Calculated properties

r²SCAN+rVV10 gives Sr2SnSe4 in Ama2, no. 40 a calculated band gap of 2.4 eV.

r²SCAN+U predicts that Ti2VO4 in Cmmm, no. 65 has a calculated band gap of 0.5 eV.

r²SCAN+rVV10 gives Co8Pt3 in C2/m a calculated band gap of 0.0 eV.

HSE06 predicts that BaAu2S2 in I4_1/amd, no. 141 has a calculated band gap of 2.5 eV. Experiment gives it a band gap of 2.49 eV.

HSE06 gives Cu2BeSnTe4 in I-4, no. 82 a calculated band gap of 0.8 eV.

HSE06 gives Zn2SnSiN4 in Pmn2_1, no. 31 a calculated band gap of 2.6 eV.

DD-RSH-CAM with spin-orbit coupling predicts that ScGaO3 in P63cm has a calculated band gap of 6.2 eV.

HSE06 gives SmAsO4 in I41/a (remark: 4f levels left out) a calculated band gap of 6.2 eV.

HSE06 predicts that Ra5CrN5 in C2/m, no. 12 has a calculated band gap of 0.4 eV.

vdW-DF3-opt2 gives Cd2SiTe4 in I-42m, no. 121 a calculated band gap of 1.4 eV.

HSE06+D3 predicts that chalcopyrite CdSiAs2 in I-42d, no. 122 has a calculated band gap of 1.7 eV. Experimentally, it has a band gap of 1.6 eV (chalcopyrite, 298 K).

HSE06 gives Cu2CdIn2Se5 in Cm, no. 8 a calculated band gap of 0.6 eV.

HSE06 predicts that KTbTe4 in P4/nbm (remark: 4f levels left out) has a calculated band gap of 0.7 eV.

HSE06 predicts that CuMnInSe3 in P-4, no. 81 has a calculated band gap of 1.4 eV.

r²SCAN+rVV10 predicts that KTaCl6 in C2/c, no. 15 has a calculated band gap of 3.0 eV.

r2SCAN predicts that Er4UC4 in C2/m, no. 12 (remark: 4f levels left out) has a calculated band gap of 0.0 eV.

an optimally tuned hybrid with spin-orbit coupling gives YMo2SbO9 in C2/c a calculated band gap of 4.9 eV.

r2SCAN predicts that Ta6AgAu in Pm-3, no. 200 has a calculated band gap of 0.0 eV.

r2SCAN gives TaCo4Ga3 in I4/mmm, no. 139 a calculated band gap of 0.0 eV.

HSE06 gives Rh3Ge5 in P2_1/c, no. 14 a calculated band gap of 0.2 eV.

HSE06 gives Rb3MgH5 in I4/mcm, no. 140 a calculated band gap of 4.0 eV.

HSE06 gives AgMg2GaTe4 in I-42m, no. 121 a calculated band gap of 2.1 eV.

HSE06 predicts that Sr4SiP4 in P-43n, no. 218 has a calculated band gap of 2.0 eV.

r²SCAN+rVV10 predicts that Ca3MgTe4 in Cmmm, no. 65 has a calculated band gap of 2.0 eV.